Be1 S5 Zn4 (I-4m2), Cu atom occupying a Zn lattice site (Cu_Zn) (site 2 of 2), 1 of 20 replaced | DFT-r2SCAN | substitutional energy: 1.94 eV
Al4 Cu1 Ir2(10-11) (R-3m), t_film = 10.8 Å | DFT-PBEsol | vacuum work function: 4.28 eV
As1 Br1 Hg3 S4 (P63mc), Cu atom occupying a Hg lattice site (Cu_Hg), 1 of 12 replaced | DD-RSH-CAM (remark: doubtful) | calculated largest energy gap near the Fermi level: 2.639 eV; vs measured: As1 Br1 Hg3 S4 (P63mc): optical gap 2.43 eV (taken as an indirect gap, at room temperature, from a Tauc plot of absorption, on a single crystal)
copper peroxide (CuO2) (R-3m), 2D slab, 4L | LDA+U | density of states N(E) averaged over approximately EF ± 0.2 eV: 1.021 states/eV per atom
Al1 Ga4 In1 Sb6 (Pm), neutral Ga vacancy (V_Ga) (site 3 of 4), 24-atom simulation cell | DFT-r2SCAN | calculated largest energy gap near the Fermi level: 0.398 eV | calculated electronic gap between occupied and empty levels: 0.000 eV
Mg1 O4 V2 (I41/amd), Bi atom occupying a vanadium lattice site (Bi_V), 1 of 8 replaced | BEEF-vdW | density of states N(E) averaged over approximately EF ± 0.4 eV: 0.584 states/eV per atom | spin polarization ratio near the Fermi energy: 9.88 % | total spin magnetic moment of the cell: 1.945 μB | maximum spin magnetic moment on a single atom: 1.718 μB
Zr2Ti3NbN6 (Pm), neutral Zr-on-Ti antisite (site 2 of 3), 24-atom cell, from the pure elements | DFT-r2SCAN | defect formation enthalpy ΔHf: 0.14 eV
ZrTi2Fe3 (P4/mmm), neutral Fe vacancy (next to 6 Fe, 4 Ti and 4 Zr), 54-atom cell | DFT-HSE06 (remark: doubtful) | density of states N(E) averaged over approximately EF ± 0.4 eV: 0.193 states/eV per atom
Na2B2Se7 (P-1), Sr substituting for Na, 1 in 8 | DFT-r2SCAN | substitutional energy: -1.28 eV
Bi2 P1 Ti6, thin film exposing the (10-10) face, film thickness ~12 Å, plane indexed on the ordered lattice | DFT-HSE06 | vacuum work function: 3.96 eV
O3 V1 (C2/m), P atom occupying an O lattice site (P_O) (site 3 of 6), x_P = 8.33% | r²SCAN+D3(BJ) | mean distance between the dopant and the closest atom: 1.521 angstrom | change in cell volume per atom: -12.58 %
MoNi8 (I4/mmm), (100) surface, 3.7 Å film | DFT-PBEsol | surface energy σ: 2.75 J/m2